alpha-germanium monotelluride, substitutional Pb impurity at the Ge site, substitution level 1/27 by HSE12 => computed largest Eg near the Fermi energy 1.041 eV, computed highest occupied to lowest unoccupied eigenvalue gap 1.041 eV [measured: undoped GeTe (R3m): optical gap = 0.5 eV]
Cs2LiPO4 (space group Cmc2_1), substitutional Na impurity at the Li site, substitution level 1/4 by HSE06 => computed largest Eg near the Fermi energy 5.938 eV, computed highest occupied to lowest unoccupied eigenvalue gap 5.938 eV
Cs2PdTe2 (space group Pbam), substitutional Au impurity at the Pd site, substitution level 1/8 by PBEsol (remark: doubtful: it relaxed to a cell whose proportions differ from the given one's by over 8%) => computed largest Eg near the Fermi energy 0.685 eV, computed highest occupied to lowest unoccupied eigenvalue gap 0.000 eV
ordered Cd0.5Hg0.5Te (space group P3m1), substitutional Zn impurity at the Hg site (site 2 of 2), substitution level 1/8 by B1WC => computed largest Eg near the Fermi energy 0.714 eV, computed highest occupied to lowest unoccupied eigenvalue gap 0.714 eV
Hg2As3Br (space group C2/c) by HSE12 => computed largest Eg near the Fermi energy 1.679 eV, computed highest occupied to lowest unoccupied eigenvalue gap 1.679 eV
zinc-blende gallium(III) nitride by HSE06 => computed largest Eg near the Fermi energy 3.009 eV, computed highest occupied to lowest unoccupied eigenvalue gap 3.009 eV [measured: band gap = 3.3 eV (cubic)]
Mg2PN3 (space group Cmc2_1) by r2SCAN+D3(BJ)-ATM => computed largest Eg near the Fermi energy 4.370 eV, computed highest occupied to lowest unoccupied eigenvalue gap 4.370 eV [measured: band gap = 5.0 eV (powder, diffuse reflectance)]
AgZnGaS3 (space group Cm), P substituting for S (next to 1 Ag, 1 Ga and 2 Zn), 1 in 18 by HSE06 (remark: doubtful: the k-mesh, or the interpolation on it, may be too coarse) => computed largest Eg near the Fermi energy 1.786 eV